First-principles data

[GFN1-xTB (tight binding)] Al3InP4 [P3m1, No. 156], +1% equibiaxial strain in (11-20): volume = 23 Å³ per atom
[DFT (PBE)] sinoite (disilicon dinitride oxide), under uniaxial strain of +2% in the [100] direction: volume = 12 Å³ per atom [experiment: unstrained Si2N2O (Cmc21): volume = 11.76 Å³/atom (diffraction)]
[DFT (PBEsol)] Bi2ZnTe4, free-standing 2D crystal, biaxially strained in plane by +3.6%: mean electron effective mass = 0.07 electron masses
[optB88-vdW] hexagonal cadmium(II) selenide, under uniaxial strain of +3% in the [0001] direction (remark: without LO-TO splitting): highest zone-center phonon frequency = 172 cm⁻¹